First-principles data

Crystal & Symmetry & Functional & Remark & top zone-centre optical mode [cm^-1] & expt. \\
\hline
Cu₂HgSnTe₂S₂ & Fmm2, no. 42 & r2SCAN+rVV10 & without LO-TO splitting & 296 & - \\
NaFePO4 & Pnma & r2SCAN+U & has imaginary modes; without LO-TO splitting & 1089 & - \\
BiCd$_{4}$O(BO$_{3}$)$_{3}$ & Cm & r2SCAN & has imaginary modes; without LO-TO splitting & 1341 & - \\
GdScO3 & R-3 & r2SCAN & without LO-TO splitting & 614 & GdScO3 (Pnma): highest zone-centre phonon 669 cm⁻¹ (single crystal, polarized Raman scattering at room temperature) \\
C$_{12}$H$_{12}$Ag$_{2}$N$_{8}$Zn & P-42$_{1}$c & r2SCAN+rVV10 & without LO-TO splitting & 3261 & - \\
FeCo3Ga2 & P4/mmm & r2SCAN & without LO-TO splitting & 302 & - \\
Sr$_{2}$AlSbO$_{6}$ & Fm-3m & r2SCAN & has imaginary modes; without LO-TO splitting & 822 & - \\
hexagonal GST124 & R-3m & r2SCAN+rVV10 & without LO-TO splitting & 173 & GeSb2Te4 (alloy, R-3m): highest zone-centre phonon 172.5 cm⁻¹ (film, Raman scattering at 633 nm) \\
RhTiF6 & P-1 & r2SCAN+U & without LO-TO splitting & 611 & - \\
CrSiAsO & P4/nmm & r2SCAN & has imaginary modes; without LO-TO splitting & 491 & - \\
iron trialuminide (FeAl$_{3}$) & P4$_{2}$/mnm & r2SCAN & without LO-TO splitting & 445 & - \\
C$_{7}$H$_{7}$ClCoN$_{2}$O$_{4}$ & C2/c & r2SCAN+rVV10 & without LO-TO splitting & 3273 & - \\